Calculations on orthorhombic Ti2CN (Pmmn) with DFT (r2SCAN) yield a ΔEf of -1.48 eV per atom. Calculations on rhombohedral Ag4TeS7 (R3) with DFT-PBEsol yield a ΔEf of -0.04 eV per atom. Calculations on CaAg2 (I4/mmm) with DFT (r2SCAN) yield a ΔEf of -0.21 eV per atom. Measurements on CaAg2 (Imma) find a formation enthalpy of -0.25 eV per atom (by solution calorimetry). With DFT (r2SCAN), we obtain for monoclinic K2Li2Se2O7 (Pc) a ΔEf of -1.58 eV per atom. With DFT (r2SCAN), we obtain for trigonal SrH (P-3m1) a ΔEf of -0.43 eV per atom. Calculations on tetragonal HgNa2F2 (I4/mmm) with r2SCAN+rVV10 yield a ΔEf of -2.26 eV per atom. With DFT (r2SCAN), we obtain for monoclinic SrBaC4 (C2) a ΔEf of -0.11 eV per atom. Calculations on cubic TlPtTa (F-43m) with DFT (r2SCAN) yield a ΔEf of -0.14 eV per atom. With DFT (r2SCAN), we obtain for rhombohedral Nb2MgO6 (R3) a ΔEf of -2.92 eV per atom. Measurements on Nb2MgO6 (Pbcn) find a formation enthalpy of -2576 kJ/mol (powder, DSC heat of reaction of MgO with Nb2O5). Calculations on tetragonal AgMg2H (I-4m2) with DFT (r2SCAN) yield a ΔEf of -0.06 eV per atom. With DFT (r2SCAN), we obtain for tetragonal BeNi2Mg (P4/mmm) a ΔEf of -0.23 eV per atom. With DFT (r2SCAN), we obtain for tetragonal PbHg2Y (P4/mmm) a ΔEf of -0.42 eV per atom.